Computed values

r2SCAN+D4 predicts that VAu2 (Cmcm) has a formation energy per atom of -0.2 eV per atom. RPBE gives CeRu2Si2 (I4/mmm) a unit cell dimension a of 4.221 Å and a unit-cell parameter c of 9.774 Å. When it is measured, a = 4.19, c = 9.78 Å. optB88-vdW predicts that wolframite NiWO4 (remark: in its own antiferromagnetic order) has a magnetic moment per atom of 0.0 μ_B/atom. optB88-vdW predicts that columbite NiNb2O6 (remark: in its own antiferromagnetic order) has a magnetic moment per atom of 0.0 μ_B/atom.